Q: What does PBE give for Zn3Nb (Pm-3m, no. 221) (lattice parameters set to VZn3 values)?
A: The calculated band gap is 0.0 eV.

Q: What does PBEsol give for Ti5HfN6 (C2/m, no. 12) (uniaxial [100] strain of +1.6%)?
A: The lattice constant a is 9.687 Å, the lattice constant b is 4.253 Å, the lattice constant c is 6.016 Å, the density is 7.093 g/cm³, the mean distance to the nearest neighbour is 2.095 Å and the shortest distance from N to its first shell of neighbours is 2.065 Å.

Q: What does r²SCAN give for MgAl2SnO6 (R32) (at 4 GPa)?
A: The volume is 9 Å³/atom.

Task: estimate the LDA result for Ruddlesden–Popper Co2Sr3O5Cl2.
Answer: net magnetic moment 0.3 μB/atom

Task: estimate the WC result for FeNbSb (F-43m, no. 216).
Answer: shear modulus (Hill average) 86.03 GPa, Young's modulus (Hill average) 223.1 GPa, elastic constant C11 338.5 GPa, elastic constant C12 104.8 GPa and elastic constant C44 69.97 GPa

Task: estimate the EAM (force field) result for PdCo3Fe4 (Cmmm, no. 65).
Answer: lowest optical phonon at the zone centre (negative if imaginary) 120.0 cm⁻¹

Task: estimate the SevenNet-0+D3(BJ) (machine-learned potential) result for MoWSe2Te2 (P-6m2, no. 187) (biaxial ε∥ = -2.25%, (0001) plane).
Answer: volume 22 Å³/atom

Task: estimate the SevenNet-0 (machine-learned potential) result for LaYCo4P4 (C2/m) (-1% biaxial strain in the (001) plane).
Answer: volume 15 Å³/atom

Task: estimate the PBEsol result for stishovite (SiO2) (uniaxial [110] strain of +1.2%) (remark: without LO-TO splitting).
Answer: highest zone-center phonon frequency 914 cm-1
Experimentally, unstrained SiO2 (rutile (stishovite), P42/mnm) has a highest zone-centre phonon of 967 cm⁻¹ (Raman scattering).

Q: What does PBEsol give for Sb2AlP3 (P-6m2, no. 187)?
A: The volume is 24 Å³/atom.

Task: estimate the r²SCAN result for Pb3Si5C4 (P3m1, no. 156).
Answer: density of states within about 0.4 eV of the Fermi level 0.183 states/eV per atom

Task: estimate the WC result for WAl12 (Im-3).
Answer: density of states within about 0.4 eV of the Fermi level 0.316 states/eV per atom